LiV2O5 [Pm]
functional: DFT (r2SCAN)
largest atomic moment: 0.50 μB
magnetisation: 0.00 T
lead of parallel spins over the best other order: -40 meV per magnetic atom

O7P2VZn [P21/c]
functional: r2SCAN+U
largest atomic moment: 2.27 μB
magnetisation: 0.00 T
lead of parallel spins over the best other order: -4 meV per magnetic atom

ThMn2C [P4/nmm]
functional: r2SCAN+rVV10
remark: the magnetic order is undecided
largest atomic moment: 3.34 μB
magnetisation: 0.00 T
size of the spin polarisation at Fermi level: 0.0 %
lead of parallel spins over the best other order: -315 meV per magnetic atom

F6MnPd [Fm-3m]
functional: r2SCAN+U
largest atomic moment: 2.81 μB
magnetisation: 0.48 T
lead of parallel spins over the best other order: 65 meV per magnetic atom

Fe2GaAl [I4/mmm]
functional: DFT (r2SCAN)
largest atomic moment: 2.47 μB
magnetisation: 0.00 T
size of the spin polarisation at Fermi level: 0.0 %
lead of parallel spins over the best other order: -124 meV per magnetic atom

Co6HPt2 [P-3m1]
functional: DFT (r2SCAN)
largest atomic moment: 1.89 μB
magnetisation: 1.42 T
size of the spin polarisation at Fermi level: 48 %
lead of parallel spins over the best other order: 132 meV per magnetic atom

Gd4KN3O2 [R-3m]
functional: hybrid DFT (HSE06)
largest atomic moment: 6.94 μB
magnetisation: 2.05 T
lead of parallel spins over the best other order: 0.0 meV per magnetic atom

H3Ti3Tl [Pm-3n]
functional: DFT (r2SCAN)
largest atomic moment: 0.31 μB
magnetisation: 0.26 T
size of the spin polarisation at Fermi level: 22 %
lead of parallel spins over the best other order: 12 meV per magnetic atom

Cl2IW [Cmcm]
functional: r2SCAN+U
largest atomic moment: 1.88 μB
magnetisation: 0.00 T
lead of parallel spins over the best other order: -182 meV per magnetic atom

AlSe3Ti [Pnma]
functional: DFT (r2SCAN)
remark: the magnetic order is undecided
largest atomic moment: 0.78 μB
magnetisation: 0.00 T
size of the spin polarisation at Fermi level: 0.0 %
lead of parallel spins over the best other order: -3 meV per magnetic atom

As4CaCo4K [P4/mmm]
functional: DFT (r2SCAN)
largest atomic moment: 0.07 μB
size of the spin polarisation at Fermi level: 15 %

FMo2O4 [C2/c]
functional: r2SCAN+U
largest atomic moment: 1.69 μB
magnetisation: 0.00 T
lead of parallel spins over the best other order: -18 meV per magnetic atom

Li5Ni13O18 [C2/m]
functional: r2SCAN+U
largest atomic moment: 1.65 μB
magnetisation: 0.11 T
size of the spin polarisation at Fermi level: 54 %
lead of parallel spins over the best other order: -63 meV per magnetic atom

CoCsF6Hg [I-4m2]
functional: r2SCAN+U
largest atomic moment: 3.09 μB
magnetisation: 0.00 T
lead of parallel spins over the best other order: -23 meV per magnetic atom

RbU2Se6 [Immm]
functional: DFT (r2SCAN)
largest atomic moment: 2.02 μB
magnetisation: 0.19 T
size of the spin polarisation at Fermi level: 25 %
lead of parallel spins over the best other order: 0.0 meV per magnetic atom

LiNiO4V [Imma]
functional: r2SCAN+U
largest atomic moment: 1.68 μB
magnetisation: 0.00 T
lead of parallel spins over the best other order: -2 meV per magnetic atom

Cu3O4Tl [Fm-3m]
functional: r2SCAN+rVV10
largest atomic moment: 0.46 μB
magnetisation: 0.00 T
size of the spin polarisation at Fermi level: 83 %
lead of parallel spins over the best other order: -30 meV per magnetic atom

AlCoMnPd [F-43m]
functional: DFT (r2SCAN)
largest atomic moment: 3.63 μB
magnetisation: 1.12 T
size of the spin polarisation at Fermi level: 59 %
lead of parallel spins over the best other order: 161.4 meV per magnetic atom

Cl6CoMo [C2]
functional: r2SCAN+U
remark: the magnetic order is undecided
largest atomic moment: 2.65 μB
lead of parallel spins over the best other order: -10 meV per magnetic atom

Rb2FeF5 [P4/mmm]
functional: r2SCAN+U
largest atomic moment: 4.04 μB
magnetisation: 0.00 T
lead of parallel spins over the best other order: -51 meV per magnetic atom
observed: Rb2FeF5 (Pnma): ordered moment = 3.5 μB (for Fe, 0 K, neutron diffraction)

Ga2Mn2Ni3Ru [R3m]
functional: DFT (r2SCAN)
largest atomic moment: 3.68 μB
magnetisation: 1.15 T
size of the spin polarisation at Fermi level: 18 %
lead of parallel spins over the best other order: 25 meV per magnetic atom

B6C3CaGd2 [R-3m]
functional: DFT (r2SCAN)
largest atomic moment: 6.91 μB
magnetisation: 0.00 T
size of the spin polarisation at Fermi level: 0.0 %
lead of parallel spins over the best other order: -5 meV per magnetic atom

F6MnPb [Fm-3m]
functional: r2SCAN+U
largest atomic moment: 4.04 μB
magnetisation: 0.00 T
lead of parallel spins over the best other order: -76 meV per magnetic atom

TiVO3 [R3c]
functional: r2SCAN+U
largest atomic moment: 1.96 μB
magnetisation: 0.00 T
lead of parallel spins over the best other order: -58 meV per magnetic atom

Sr4Cr5O9 [Cmmm]
functional: r2SCAN+rVV10
largest atomic moment: 2.74 μB
magnetisation: 0.00 T
lead of parallel spins over the best other order: -337 meV per magnetic atom

CoLiO4P [Cc]
functional: r2SCAN+U
largest atomic moment: 2.53 μB
magnetisation: 0.00 T
lead of parallel spins over the best other order: -2 meV per magnetic atom
observed: CoLiO4P (Pnma): ordered moment = 3.54 μB (for Co, at a low temperature, by neutron diffraction, on a single crystal); CoLiO4P (olivine, orthorhombic, Pnma): saturation moment per atom = 0.5143 μB (along b, pulsed-field magnetization)

CdCuH4O4 [P21]
functional: r2SCAN+D4
largest atomic moment: 0.69 μB
magnetisation: 0.00 T
lead of parallel spins over the best other order: -1 meV per magnetic atom

Ba2MoO6Pr [C2/m]
functional: r2SCAN+U
remark: 4f moments left out
largest atomic moment: 0.52 μB
magnetisation: 0.00 T
lead of parallel spins over the best other order: -13 meV per magnetic atom

szmikite (MnSO4·H2O)
functional: r2SCAN+U
largest atomic moment: 4.25 μB
magnetisation: 0.00 T
lead of parallel spins over the best other order: -6 meV per magnetic atom

BKNiO3 [P213]
functional: r2SCAN+U
largest atomic moment: 1.69 μB
magnetisation: 0.00 T
lead of parallel spins over the best other order: -65 meV per magnetic atom

U2Si [Pnma]
functional: DFT (r2SCAN)
largest atomic moment: 1.74 μB
magnetisation: 0.00 T
size of the spin polarisation at Fermi level: 0.0 %
lead of parallel spins over the best other order: -4.8 meV per magnetic atom

Cl6FeRb2 [Fm-3m]
functional: r2SCAN+U
largest atomic moment: 3.78 μB
magnetisation: 0.19 T
size of the spin polarisation at Fermi level: 99 %
lead of parallel spins over the best other order: 12 meV per magnetic atom